{"compound": "NbSi2CGe2", "space_group": "P3m1", "method": "GGA-PBEsol", "cell volume per atom [Å3/atom]": 15.4}
{"compound": "HfZr2TiO8", "space_group": "C222", "method": "PET-OMat-S (machine-learned potential)", "cell volume per atom [Å3/atom]": 13.8}
{"compound": "Sr2TiRuO6", "space_group": "P4/mmm", "system": "+3% shear strain between [100] and [001]", "method": "GGA-PBE", "net magnetization [Bohr magnetons per atom]": 0.07}
{"compound": "ZrNbN2", "space_group": "P4/mmm", "method": "GGA-PBEsol", "cell volume per atom [Å3/atom]": 11.1}
{"compound": "Cs3TaNb2O9", "space_group": "P4mm", "method": "MACE-MPA-0+D3(BJ) (machine-learned potential)", "ΔHf [eV/atom]": -2.61}
{"compound": "39R-SiC", "system": "uniaxial strain ε = +0.75% along [0001]", "method": "Tersoff (force field)", "cell volume per atom [Å3/atom]": 10.4, "measured": "unstrained SiC (P3m1): volume 10.34 Å³/atom (diffraction)"}
{"compound": "SnGe3", "space_group": "R3m", "system": "-0.5% isotropic strain within the (0001) plane", "method": "GGA-PBEsol", "remark": "doubtful: the k-mesh, or the interpolation on it, may be too coarse", "DOS near EF (about ±0.2 eV) [states/eV per atom]": 0.067}
{"compound": "MnRh", "space_group": "Pm-3m", "method": "GGA-PBE", "DOS near EF (about ±0.2 eV) [states/eV per atom]": 0.762, "DOS spin polarization near EF [%]": 77.13, "max. atomic spin moment ms [μ_B]": 3.399, "measured": "MnRh (tetragonal CuAu (L1_0) type, P4/mmm): ordered moment 2.3 μB (for Mn, 77 K, neutron diffraction)"}
{"compound": "TiWO5", "space_group": "Pm", "system": "+1% isotropic strain within the (001) plane", "method": "r²SCAN", "maximum first-shell Ti–neighbour separation r_max [angstrom]": 2.155, "ε⊥ (normal to the (001) plane) [%]": -0.638}
{"compound": "Hf2SSe3", "space_group": "P-3m1", "system": "P-3m1 order with 25% unlike pairs", "method": "PET-OMat-S+D3(BJ) (machine-learned potential)", "remark": "without LO-TO splitting", "highest phonon wavenumber at q = 0 (without LO–TO splitting) [cm^-1]": 305}
{"compound": "MoSSe", "space_group": "P-6m2", "system": "-1% biaxial strain in the (0001) plane", "method": "PBE+D3(BJ)", "wavenumber of the lowest-lying optical phonon at the Brillouin zone centre (negative if imaginary) [cm^-1]": 34.77}
{"compound": "Cd3Zn5", "space_group": "Pmm2", "method": "LDA (VWN)", "DOS near EF (about ±0.2 eV) [states/eV per atom]": 0.273}
{"compound": "L12 Fe3Al", "method": "PET-OMat-S (machine-learned potential)", "remark": "without LO-TO splitting", "highest phonon wavenumber at q = 0 (without LO–TO splitting) [cm^-1]": 348}
{"compound": "SiO2", "space_group": "I-4m2", "method": "GGA-PBEsol", "theoretical minimum vertical band gap [eV]": 5.757, "measured": "SiO2 (P42/mnm): optical gap 8.75 eV (single crystal, 290 K, optical absorption threshold)"}
{"compound": "Sc2YN3", "space_group": "P-3m1", "system": "in the unit cell of Sc2InN3", "method": "LDA", "theoretical band gap Eg [eV]": 0.00}
{"compound": "full-Heusler TiFe2Sn", "system": "+1% isotropic strain within the (001) plane", "method": "GGA-PBEsol", "cell volume per atom [Å3/atom]": 13.5, "measured": "unstrained TiFe2Sn (Fm-3m): volume 13.96 Å³/atom (diffraction)"}
{"compound": "MgSiAs2", "space_group": "P3m1", "method": "GGA-PBE", "ΔHf [eV/atom]": -0.15}
{"compound": "CuInAl", "space_group": "F-43m", "method": "GGA-PBE", "bulk modulus B0 [GPa]": 74}
{"compound": "GePb4C", "space_group": "Cm", "method": "GGA-PBEsol", "ΔHf [eV/atom]": 0.61}
{"compound": "MoReTe4", "space_group": "P-6m2", "system": "pressurized to 1.5 GPa", "method": "LDA", "net magnetization [Bohr magnetons per atom]": 0.00}
{"compound": "Y5AlN6", "space_group": "P31m", "method": "PET-OMAD-S (machine-learned potential)", "cell volume per atom [Å3/atom]": 15.7}
{"compound": "AuCuI2", "space_group": "P3m1", "method": "GGA-PBE", "density [g/cc]": 6.715, "average distance from each atom to its closest neighbor [angstrom]": 2.682, "unit-cell parameter a [angstrom]": 4.447, "lattice parameter c [angstrom]": 7.428, "average I-site bond length (first coordination sphere) [angstrom]": 2.696}
{"compound": "SnHgSeTe", "space_group": "R3m", "method": "GGA-PBEsol", "cell volume per atom [Å3/atom]": 26.5}
{"compound": "HfO2", "space_group": "P42/nmc", "method": "optB88-vdW", "ΔHf [eV/atom]": -3.85, "measured": "HfO2 (phase not stated): formation enthalpy -1146 kJ/mol"}
{"compound": "InBNP", "space_group": "P-6m2", "method": "r2SCAN+D3(BJ)", "cell volume per atom [Å3/atom]": 17.4}
{"compound": "Pb2ZrSnO6", "space_group": "P4/mmm", "method": "GGA-PBEsol", "theoretical minimum vertical band gap [eV]": 2.377}
{"compound": "hexagonal BaTiO3", "system": "-2% isotropic strain within the (0001) plane", "method": "GGA-PBE", "unit-cell parameter a [angstrom]": 5.659, "lattice parameter c [angstrom]": 14.22, "density [g/cc]": 5.889, "average distance from each atom to its closest neighbor [angstrom]": 2.142, "smallest first-neighbour distance of oxygen [angstrom]": 1.955, "maximum first-shell O–neighbour separation r_max [angstrom]": 2.006, "measured": "unstrained BaTiO3 (6H perovskite, P63/mmc): a = 5.724, c = 13.965 Å; unstrained BaTiO3 (hexagonal, P63/mmc): density 5.806 g/cm³"}
{"compound": "HfNbSiGeO8", "space_group": "Cm", "method": "GGA-PBEsol", "theoretical band gap Eg [eV]": 0.00}
{"compound": "cinnabar-type HgSe", "space_group": "P3221", "system": "+0.5% biaxial strain in the (0001) plane", "method": "PBE+D3(BJ)", "theoretical band gap Eg [eV]": 0.60, "measured": "unstrained HgSe (F-43m): band gap 0.0 eV (zero-gap material)"}
{"compound": "Mn2SeTe", "space_group": "Cm", "method": "PET-OMat-S (machine-learned potential)", "remark": "doubtful", "bulk modulus B0 [GPa]": 36}
{"compound": "K4Mn2O5", "space_group": "P21/c", "method": "r²SCAN", "max. atomic spin moment ms [μ_B]": 3.730}
{"compound": "CdCl2", "system": "two-dimensional (2D) nanosheet", "method": "HSE06", "theoretical band gap Eg [eV]": 5.54}